C3 Hf1 Ta2 in P3̄m1 was studied in GGA-PBE, where its density of states within about 0.2 eV of the Fermi level equals 0.271 states/eV per atom.
Within r2SCAN+D3(BJ), Al2 Ga6 Se7 Te1 in P3m1 is found to have a lattice constant a of 3.792 Å, a lattice constant c of 32.48 Å, a density of 4.733 g/cm³, a mean distance to the nearest neighbour of 2.462 Å, a shortest distance from Al to its first shell of neighbours of 2.450 Å and a longest distance from Al to its first shell of neighbours of 2.482 Å.
As2 In3 Sb1 in Pm was studied in GGA-PBE, where its density equals 5.358 g/cm³, its mean distance to the nearest neighbour equals 2.705 Å, its lattice constant a equals 7.772 Å, its lattice constant b equals 4.478 Å, its lattice constant c equals 10.97 Å and its β of the conventional cell equals 90.06 °.
Al2 La1 O6 Y1 in I4̄2m was studied in GGA-PBEsol, where its hole mass (harmonic mean over directions) equals 1.058 m_e.
C2 Pt1 Rb2 in P3̄m1 was studied in r²SCAN, where its volume equals 26 Å³/atom. In the lab, C2 Pt1 Rb2 (P-3m1) shows a volume of 26.08 Å³/atom (diffraction).
ScTaO4 in Cmmm was studied in GGA-PBE, where its hole mass (harmonic mean over directions) equals 2.196 m_e.
Within GGA-PBE, Al4 As1 P3 in Amm2 is found to have a bulk modulus of 78 GPa.
Pt1 S2 Se2 Zr1 in Pm was studied in r2SCAN+rVV10 (remark: doubtful), where its electron effective mass equals 0.49 m_e.
Within r2SCAN+rVV10, Cu1 Mg2 O4 Zn1 in P4/mmm (lattice fixed to that of Mg₂CdZnO₄) (remark: doubtful) is found to have a spin polarisation near the Fermi level of -0.28 %.
N2 Se1 Th2 in I4/mmm (lattice fixed to that of Th₂N₂Te) was studied in HSE03, where its calculated band gap equals 2.4 eV.
Ba1 O2 Pb1 in R3̄m was studied in r2SCAN+rVV10 (remark: without LO-TO splitting), where its highest zone-center phonon equals 512 cm-1.
Within PBEsol0, Bi1 In2 La1 O6 in P3̄m1 (under biaxial strain of -0.8% in the (0001) plane) is found to have a calculated smallest direct gap of 4.298 eV.
Within MACE-MPA-0 (machine-learned potential), Al1 Ga1 In2 O6 in R3 is found to have a volume of 11 Å³/atom.
Zr3Ge3N8 in R3 was studied in GGA-PBE (remark: doubtful), where its mean electronic relative permittivity equals 7.287 and its long-wavelength refractive index (mean over directions) equals 2.699.
Within SevenNet-0 (machine-learned potential), Cd1 Mg3 O6 Zn2 in Cm is found to have a lowest optical phonon at the zone centre (negative if imaginary) of 72.33 cm⁻¹.
Te in Pm3̄m (under 3 GPa) was studied in GGA-PBEsol, where its volume equals 30 Å³/atom. In experiments on Te (P3121) at ambient pressure, the volume is 33.99 Å³/atom (diffraction).
Within rVV10, Sc2Ge2Se5 in P-3m1 is found to have a hole mass (harmonic mean over directions) of 0.629 m_e, a shear modulus (Hill average) of 22.67 GPa, a Young's modulus (Hill average) of 57.72 GPa, an elastic constant C11 of 94.02 GPa and an elastic constant C12 of 27.24 GPa.
Within SevenNet-0 (machine-learned potential), WGeSi in Cm (+1% uniaxial strain along [010]) is found to have an energy relative to the unstrained cell of 0.804 meV/atom and a uniaxial stress, positive in tension of 1.768 GPa.
Within r2SCAN+rVV10, Hf2 O8 Si1 Sn1 in Cmm2 is found to have a volume of 11 Å³/atom.
Ag1 Mn3 N1 in P4̄m2 (under biaxial strain of -1% in the (001) plane) was studied in GGA-PBE, where its magnetic moment equals 0.0 μB/atom.
Co1 Hf1 Si1 in F4̄3m (under 16 GPa) was studied in GGA-PBE, where its magnetic moment equals 0.3 μB/atom.
Al1 Ga1 N2 in P3m1 was studied in GGA-PBE, where its static dielectric constant equals 10.
Within GGA-PBEsol, Si2 Ti1 Zr1 in Pmmm (under 2 GPa) (remark: doubtful: the k-mesh, or the interpolation on it, may be too coarse) is found to have a density of states within about 0.2 eV of the Fermi level of 0.504 states/eV per atom and a mean Fermi velocity of 4.774 10⁵ m/s.
Within GGA-PBEsol, Ba1 Mn2 P2 in I4/mmm is found to have a resistivity times mean free path, ρλ (mean over directions) of 19.65 10⁻¹⁶ Ω m², a resistivity times mean free path, ρλ (in the basal plane) of 15.53 10⁻¹⁶ Ω m² and a resistivity times mean free path, ρλ (along c) of 41.80 10⁻¹⁶ Ω m².